Compound; Symmetry; Case; Method; Remark; Mean atomic volume [Å3/atom]; experiment
YGe₂TaO₈; #119; +1.5% [001] uniaxial strain; GGA-PBEsol; -; 12.0; -
Mn₅CoNi; #160; -; MEAM (force field); -; 12.0; -
C₇H₅NO₅; #2; +0.8% (100) biaxial strain; r²SCAN+D3(BJ); -; 9.6; unstrained C7H5NO5 (P-1): volume 9.91 Å³/atom (120 K, diffraction)
Ba₄NiSbO₈; #65; -; r²SCAN; -; 15.5; -
La₆TiNbBi₁₀; #162; +1% (0001) biaxial strain; r²SCAN; -; 30.4; -
RhRu₄Ni₃; #10; -; vdW-DF3-opt2; -; 12.6; -
HfTi₂PdNi₃P₄; #6; at p = 8 GPa; PET-MAD-S 1.6 (machine-learned potential); -; 13.5; -
MgHg3Se4; Amm2; -; GGA-PBEsol; -; 28.3; -
Cu₂In; #12; -; r²SCAN-L; -; 15.3; -
Ba₆MgHg; #139; -; HSE03; -; 53.4; -
ZrIrZn5; P4/mmm; -; PET-OMat-S (machine-learned potential); -; 17.2; -
Ca₂C; #225; -; PET-OMAD-S (machine-learned potential); -; 19.7; -
MgZnSe₂; #187; +1% [0001] uniaxial strain; PET-MAD-S 1.6+D3(BJ) (machine-learned potential); -; 23.1; -
CdMn₃Se₂Te₂; #160; -; GGA-PBEsol; not the ground state; 28.2; -
IrPt; #141; -; vdW-DF2; -; 16.6; -
ScTaFeGe2; C2/m; -; GAM; -; 15.5; -